First-principles data

Task: estimate the PBE+D3 result for Ca2SbCl (#156).
Answer: mean electron effective mass 0.35 electron masses

Task: estimate the rev-vdW-DF2 result for a substitutional bromine impurity at the tellurium site (next to 3 W) in ordered W0.5Mo0.5Te2 (#187) (6.25% Br-doped).
Answer: lattice constant a 3.511 Å, lattice constant c 14.17 Å, mean distance from the doped site to its 3 nearest neighbours 2.636 Å and change in volume per atom -0.820 %

Task: estimate the RPBE result for bcc iron(001) surface (#229) (5.7 Å thin film).
Answer: density of states within about 0.2 eV of the Fermi level 1.236 states/eV per atom, spin polarisation near the Fermi level -72.99 % and largest spin moment on one atom 3.104 μB

Q: What does DFT (r2SCAN) give for ordered Hg0.5Zn0.5Se0.5Te0.5(11-20) surface (#160) (8.6 Å thin film)?
A: The surface energy is 0.24 J/m².

Task: estimate the revTPSS result for NaSi2N3(110) surface (#36) (14.3 Å thin film).
Answer: theoretical band gap 3.29 eV

Q: What does r2SCAN+D3(BJ) give for alpha-titanium(III) chloride?
A: The mean distance to the nearest neighbour is 2.410 Å and the mean spacing of the layers is 5.816 Å.

Task: estimate the DFT (PBE) result for a (010)-oriented surface of NiCuAl2 intermetallic (#8) (5.8 Å thin film).
Answer: density of states within about 0.2 eV of the Fermi level 0.500 states/eV per atom

Measurements on CaAl2Si2 (P-3m1) find a volume of 21.11 Å³/atom (diffraction).
Task: estimate the MACE-MPA-0 (machine-learned potential) result for calcium aluminum silicide (CaAl2Si2) (#164).
Answer: volume 21.0 Å³ per atom

Experimentally, bulk SnS2 (CdI2 type (C6), P-3m1) has a smallest direct gap of 2.88 eV (direct transition, optical absorption).
Q: What does PBE+D3(BJ) give for an atomically thin sheet of 4H-tin(IV) sulfide (number of layers: 2)?
A: The theoretical smallest direct gap is 1.667 eV.

Task: estimate the DFT (LDA) result for the (100) surface of Ni3Sn (Pmmn) (6.3 Å film) (remark: doubtful: it includes the strain energy of another functional's geometry).
Answer: surface energy 1.91 J/m²

In the lab, TiO2 (P42/mnm) shows a volume of 10.41 Å³/atom (diffraction).
Task: estimate the DFT (PBEsol) result for titania (TiO2) (#180).
Answer: volume 19.6 Å³ per atom

Task: estimate the MACE-MPA-0 (machine-learned potential) result for neutral interstitial hydrogen in niobium telluride (Nb5Te4) (#87) (Nb-rich environment, 27 atoms per supercell).
Answer: formation energy -0.47 eV

Q: What does DFT (r2SCAN) give for indium gallium arsenide (In2GaAs3) (#156)?
A: The volume is 26.6 Å³ per atom.

Q: What does PET-OMAD-S (machine-learned potential) give for titanium aluminide (TiAl) (#187)?
A: The volume is 16.0 Å³ per atom.

Task: estimate the PET-MAD-S 1.6+D3(BJ) (machine-learned potential) result for Sr2H3NSe6 (#189).
Answer: volume 21.3 Å³ per atom

Q: What does DFT (r2SCAN) give for a (110) surface slab of indium(III) antimonide (InSb) (~12 Å thick, outermost Sb replaced by Bi)?
A: The theoretical band gap is 0.76 eV.